First-principles data

Formula; Space group; Case; Functional; Remark; top zone-centre optical mode [cm-1]; lab value
sellaite (MgF2); -; -3% (001) biaxial strain, out-of-plane dimension fixed; CHGNet 0.3.0 (machine-learned potential); without LO-TO splitting; 532; unstrained MgF2 (P42/mnm): highest zone-centre phonon = 515 cm⁻¹ (polarized Raman scattering at room temperature)
GaBPAs; R3m; -; PET-MAD-S 1.6 (machine-learned potential); without LO-TO splitting; 705; -
NbSi2O6; P-31m; -; MACE-MPA-0 (machine-learned potential); without LO-TO splitting; 748; -
CuTlSe2; P-4m2; -; MACE-MPA-0 (machine-learned potential); without LO-TO splitting; 164; -
MnPt2Ni8; C2/m; -; SevenNet-0 (machine-learned potential); without LO-TO splitting; 262; -
Cr2VWN4; P3m1; -; PET-OMat-S (machine-learned potential); without LO-TO splitting; 729; -
Hg2Mg5S7; I-4m2; -; GGA-PBEsol; without LO-TO splitting; 397; -
Pt3CuZn4; Cmcm; -; PET-OMat-S (machine-learned potential); without LO-TO splitting; 215; -